First-principles data

r²SCAN, averaged at 300 K run on tetragonal Ga₂BeS₄ (I-4, No. 82) finished: avg. mh* = 0.85 m_0
r²SCAN+U run on NaMnWCl6 (P312) finished: calculated smallest direct band-gap energy Eg,dir = 3.96 eV
r2SCAN meta-GGA run on cubic CoKH₃ (Pm-3m, No. 221) finished: volume per atom = 10 Å3/atom
r2SCAN meta-GGA run on monoclinic KTaP₂O₈ (C2/m, No. 12) finished: formation energy = -2.6 eV atom⁻¹
r2SCAN meta-GGA run on CaZrAsN (P4/nmm) finished: volume per atom = 21 Å3/atom
HSEsol run on Rb2AgIBr2 (Pnma) finished: net spin moment = 0.0 μ_B/atom
r²SCAN+rVV10 run on TlAgHgTe2 (I-4m2) finished: formation energy = -0.2 eV atom⁻¹
DFT (PBE) run on orthorhombic UB (Cmcm, No. 63) finished: mass density = 15.10 g/cc, signed distance to the hull of all other phases (positive above) = 213 meV per atom, cohesion energy = 6.49 eV atom⁻¹, N(EF) = 1.84 per eV per atom
DD-r²SCANH run on tetragonal BeMgSiO₄ (I-4, No. 82) finished: calculated bandgap energy = 9.3 eV
the learned potential PET-MAD, at its own relaxed structure and not DFT's run on orthorhombic Al₂Cu₃Pt₃ (Cmmm, No. 65) finished: equilibrium volume V0 from a machine-learned potential = 13.51 Å3/atom, E_f (MLIP) = -0.624 eV atom⁻¹, energy above competing phases from a machine-learned potential = 28 meV per atom
the free ion's multiplets run on orthorhombic SmAsTe (Pnma, No. 62) finished: effective paramagnetic moment μ_eff of the isolated f-electron ion at 300 K = 1.6 Bohr magnetons
r²SCANh run on orthorhombic MnNa₂O₂ (Immm, No. 71) finished: calculated smallest direct band-gap energy Eg,dir = 1.90 eV, mass density = 3.44 g/cc
r²SCAN+rVV10 run on SiAsH (P213) finished: formation energy = 0.0 eV atom⁻¹
r2SCAN meta-GGA run on hexagonal InGd₂ (P6₃/mmc, No. 194) finished: shear modulus = 26 GPa, Young's modulus = 67 GPa
r²SCAN+U run on CsMn2F6 (Imma) finished: net spin moment = 1.0 μ_B/atom
HSE06 hybrid DFT run on B3O4NH2 (P1) finished: volume per atom = 6 Å3/atom
r²SCAN+U run on triclinic Cs₄Mo₂O₉ (P1, No. 1) finished: mass density = 4.29 g/cc, signed distance to the hull of all other phases (positive above) = 40 meV per atom
DFT (PBE) run on cubic SnNi₄Sc (F-43m, No. 216) finished: volume per atom = 14 Å3/atom [experiment: volume 13.67 Å³/atom (diffraction)]
r2SCAN meta-GGA run on orthorhombic CaNa₂H₄ (Cmmm, No. 65) finished: net spin moment = 0.0 μ_B/atom
r2SCAN meta-GGA run on hexagonal Be₃NiTa₂ (P6₃/mmc, No. 194) finished: shear modulus = 126 GPa, Young's modulus = 309 GPa
r2SCAN meta-GGA run on tetragonal perovskite MnKF₃ (I4/mcm, No. 140) finished: volume per atom = 15 Å3/atom [experiment: MnKF3 (Pm-3m): volume 14.70 Å³/atom (298 K, diffraction)]
r2SCAN meta-GGA run on trigonal YCu₃O₆H₆Cl₃ (P-3m1, No. 164) finished: volume per atom = 12 Å3/atom
r2SCAN meta-GGA run on cubic PtCa₂Li (Fm-3m, No. 225) finished: volume per atom = 23 Å3/atom
r2SCAN meta-GGA run on rhombohedral Be₃FeMn₂ (R-3m, No. 166) finished: volume per atom = 10 Å3/atom